Calculated properties

Crystal; Symmetry; Case; observed; Theory; Volume [Å³/atom]
Rb4RaAs2; Pnma; -; -; r²SCAN+rVV10; 43
ZrSi (zirconium monosilicide); Fm-3m, cubic; -; ZrSi (Cmcm): volume 17.49 Å³/atom (diffraction); PBE; 20
Fe1 Mn2 Si1; Cmcm, orthorhombic; -; -; r²SCAN; 12
Cd1 Pb1 Sr1; Pnma, orthorhombic; -; -; r²SCAN; 30
Ba1 Ga2 Na1 Sn2; P63/mmc, hexagonal; ISPIN = 1; -; r²SCAN; 30
Nb3 Sn2 Ta3; R-3, rhombohedral; -; -; PBE; 19
Na6 Ni3 O10; C2/m, monoclinic; -; -; r²SCAN; 11
Be9 Ni1; R3m, rhombohedral; -; -; r²SCAN; 8